Simulation summary

r2SCAN predicts that TiHf3Mo2C3 (space group P3m1) has a volume of 14.4 Å3/atom.
r2SCAN predicts that LaPt5 (space group P6/mmm) has a volume of 18.7 Å3/atom. Experimentally, LaPt5 (P6/mmm) has a volume of 18.42 Å³/atom (diffraction).
vdW-DF predicts that IrPd (space group P4/mmm) has a volume of 15.4 Å3/atom.
PBEsol gives In2NP (space group P3m1) (-0.75% biaxial strain in the (0001) plane) a volume of 19.9 Å3/atom.